DFT results

[HSE06@PBE] GaAl5Sb6 [#6], applied [010]–[100] shear of +3.38%: computed smallest direct gap = 1.364 eV
[MACE-MPA-0 (machine-learned potential)] Ba2Au3Sc3O8 [#155]: E_f = -1.97 eV per atom
[PBE] GaAl2N3 [Immm], -1% biaxial strain in the (001) plane: static εr = 26.3
[LDA] CrSe2 [P63/mmc], +2% biaxial strain in the (0001) plane: E(ε) − E(0) = 9.672 meV atom⁻¹, mean in-plane normal stress in the tension-positive convention = 4.233 GPa
[PW91] In2AlAs2Sb [#119]: atomic volume = 29.7 Å³ per atom
[MS2] MoMn [#65]: net magnetic moment μ = 0.66 μ_B/atom
[vdW-DF-cx] PtNi3SiGe3 [#6]: electronic density of states near the Fermi level (within about 0.2 eV) = 0.332 states/eV per atom
[SevenNet-l3i5 (machine-learned potential)] Si9C [Imm2]: atomic volume = 18.3 Å³ per atom
[MACE-MPA-0 (machine-learned potential)] Zn2HfSnO6 [P21/c]: lowest zone-center optical phonon frequency (negative if imaginary) = 19.05 cm-1
[revTPSS] ordered Mg0.375Zn0.625S [#6], (100) in-plane biaxial strain of +1%: computed bandgap energy = 2.48 eV
[AM05] yttrium monoaluminate [#74], +1.5% uniaxial deformation along [001], cell otherwise fixed: CBM effective mass = 0.80 m_e
[PBEsol] L10 PtFe (remark: not the ground state): density ρ = 15.64 g/cm³, nearest-neighbor distance averaged over all atoms = 2.642 Å, a = 2.701 Å, c = 3.650 Å, mean Fe-site bond distance (CN = 12) = 2.662 Å; vs observed: a = 2.722, c = 3.7 Å; PtFe (tetraferroplatinum, P4/mmm): density 15.07 g/cm³
[PBE] ScY2AlO6 [#146]: computed smallest direct gap = 4.644 eV
[GFN1-xTB (tight binding)] ordered Ta0.5Nb0.5WSe4 [#25], (010) in-plane biaxial strain of -3.6%, no out-of-plane cell relaxation: electronic density of states near the Fermi level (within about 0.4 eV) = 0.524 states/eV per atom, E(ε) − E(0) = 26.50 meV atom⁻¹, mean in-plane normal stress in the tension-positive convention = -6.530 GPa
[r2SCAN] rock-salt indium(III) phosphide [#225]: electronic density of states near the Fermi level (within about 0.2 eV) = 0.504 states/eV per atom, mean carrier speed at the Fermi energy = 6.875 10⁵ m/s
[PBE+D3(BJ)] fcc copper: B0 = 165 GPa; vs observed: bulk modulus 140 GPa (cold-drawn)
[PBE] ordered PbSe0.5Te0.5 [#166], (0001) in-plane biaxial strain of -0.5%: perpendicular strain ε⊥ along the (0001) normal = 0.514 %
[PBE] ordered FeW0.5Mo0.5O4 [#3], (010) in-plane biaxial strain of +1.6%: a = 4.769 Å, b-axis lattice constant = 5.628 Å, c = 5.059 Å, density ρ = 6.353 g/cm³, nearest-neighbor distance averaged over all atoms = 1.905 Å, shortest bond length from O to its first coordination sphere = 1.816 Å
[optB88-vdW] ordered MoReS2.5Se1.5 [#6], applied [010]–[001] shear of +4.5% (remark: doubtful: the cells may differ in a second way, such as a distortion that only some of them made, so their differences needn't come from the stated change): electronic density of states near the Fermi level (within about 0.4 eV) = 0.465 states/eV per atom
[SevenNet-l3i5 (machine-learned potential)] AgMnSi [#216]: second-order elastic constant C11 = 88.24 GPa, second-order elastic constant C12 = 91.86 GPa, second-order elastic constant C44 = -4.63 GPa
[PBE] copper scandium oxide [#194], in the CuGaO2 lattice: lowest zone-center optical phonon frequency (negative if imaginary) = 32.37 cm-1
[SCAN] ordered Si2.5Ge0.5C2 [#44], (001) in-plane biaxial strain of -2.25%: electronic density of states near the Fermi level (within about 0.2 eV) = 0.086 states/eV per atom
[PBE+D3] α-sodium metaaluminate: computed smallest direct gap = 5.003 eV
[rVV10] PbZnO2 [#99]: atomic volume = 16.6 Å³ per atom